Simulation summary

1. ordered CdTe0.5S0.5 (space group #122): full matrix elements in PBEsol, on HSE06's bands electron mobility from full matrix elements 780 cm²/(V s)
2. Sr-Ga compound Sr3Ga8 (space group #71): r2SCAN volume 23.3 Å³ per atom
3. Mg2CdZn2Se5 (space group C2), temperature: 300: r2SCAN lattice thermal conductivity in its best direction at 300 K by the Boltzmann equation in r2SCAN 7.15 W/(m K), mean lattice thermal conductivity with one isotope of each element at 300 K by the Boltzmann equation in r2SCAN 7.08 W/(m K), share of the heat-carrying phonons' scattering that is by four-phonon collisions at 300 K by the Boltzmann equation in r2SCAN 13.3 %, free path beyond which half of the heat is carried at 300 K by the Boltzmann equation in r2SCAN 163.1 nm, lattice thermal conductivity along a at 300 K by the Boltzmann equation in r2SCAN 7.15 W/(m K), lattice thermal conductivity along b at 300 K by the Boltzmann equation in r2SCAN 6.68 W/(m K)
4. 2H-silicon carbide: a calculation of effective masses (r2SCAN on HSE06's structure, without spin-orbit coupling) holes' least distance to the next band, among the states near their edge 0.00 eV, hole mass in the lightest direction 1.15 mₑ, hole mass in the heaviest direction 1.40 mₑ, distance from the holes' edge to the other spin's 0.00 eV, holes' distance to the next band at their edge 0.00 eV [experimental value: SiC (alpha, wurtzite, P63mc): hole mass = 1 m_e (300 K)]
5. ZnTe (zinc telluride): r2SCANh calculated least direct gap 2.34 eV, calculated band gap with spin-orbit coupling 2.06 eV, density 5.61 g/cm³, energy above competing phases -428 meV/atom [experimental value: band gap = 2.26 eV (cubic, 300 K), band gap = 2.26 eV, density = 5.72 g/cm³ (cubic, 298 K)]
6. Mg3ZnO4 (space group Pm-3m), temperature: 300, grain: 20, mass of: Zn, mass: 24.3: Boltzmann equation in the hybrid HSE06, with Zn's mass set to 24.3 mean lattice thermal conductivity in grains of 20 nm at 300 K by the Boltzmann equation in HSE06, with one element's mass changed 13.17 W/(m K)
7. KIn5S8 (space group C2/m): r2SCAN+rVV10 energy of formation -0.90 eV per atom
8. Ba2Ca2P2O (space group #139): r2SCAN+rVV10 lattice thermal conductivity along a at 300 K by the Boltzmann equation in r2SCAN 5.30 W/(m K), lattice thermal conductivity along b at 300 K by the Boltzmann equation in r2SCAN 5.30 W/(m K), lattice thermal conductivity along c at 300 K by the Boltzmann equation in r2SCAN 3.00 W/(m K), free path beyond which half of the heat is carried at 300 K by the Boltzmann equation in r2SCAN 59.9 nm, mean lattice thermal conductivity with one isotope of each element at 300 K by the Boltzmann equation in r2SCAN 4.57 W/(m K), share of the heat-carrying phonons' scattering that is by four-phonon collisions at 300 K by the Boltzmann equation in r2SCAN 9.0 %
9. MgCdZn2Te4 (space group I-42m): MPB, on r2SCAN with the gap of HSE06 shortest wavelength at which a waveguide's dispersion is anomalous 844 nm
10. Cu2MgSiTe4 (space group #121), temperature: 300: PBEsol lattice thermal conductivity along c at 300 K by the Boltzmann equation in PBEsol 4.11 W/(m K)
11. 3R-calcium disilicide: r2SCAN density 2.38 g/cm³, energy above competing phases -16 meV/atom, cohesive energy 4.24 eV/atom, states at Fermi level 0.22 per eV per atom [experimental value: CaSi2 (C12, R-3m): density = 2.5 g/cm³]
12. BiRuTe (space group P21/c): r2SCAN energy of formation -0.22 eV per atom
13. neodymium palladium selenide NdPd3Se4 (space group #223): r2SCAN energy of formation -0.94 eV per atom
14. Sr4GeN4 (space group #15): r2SCAN volume 18.2 Å³ per atom
15. Dy-Au-Tl compound Dy5AuTl4 (space group #123): PBEsol shear modulus 28 GPa, Young's modulus 74 GPa
16. K2GeF6 (potassium hexafluorogermanate) (space group #186): r2SCAN, static, by perturbation theory largest static d for like polarisations 0.08 pm/V, powder-averaged static d 0.0713 pm/V
17. rubidium arsenide RbAs (space group #19): strained cells' stresses (r2SCAN) longitudinal modulus, as AMSET was given it 27 GPa
18. Sc5CO5 (space group #12): r2SCAN phonon-limited resistivity at 300 K along the best direction in r2SCAN 18.62 μΩ cm
19. anticotunnite sodium sulfide(1 0 0) slab: r2SCAN+rVV10 surface energy 0.48 J/m²
20. strontium beryllium oxide Sr3Be2O5 (space group #14): r2SCAN, of the electrons alone, at long wavelengths birefringence 0.013, refractive index 1.782
21. ordered Cd0.5Zn0.5S (space group #31): r2SCAN+rVV10 volume 22.0 Å³ per atom
22. Ti-Mo compound TiMo3 (space group #71), (1 0 3)-oriented surface: r2SCAN surface energy 3.06 J/m²
23. cesium bismuth selenide Cs2Bi8Se13 (space group #11): r2SCAN+rVV10 energy of formation -0.63 eV per atom
24. Rh-Au-Bi compound RhAuBi4 (space group #123): r2SCAN+rVV10 density 11.93 g/cm³, cohesive energy 3.39 eV/atom, states at Fermi level 0.33 per eV per atom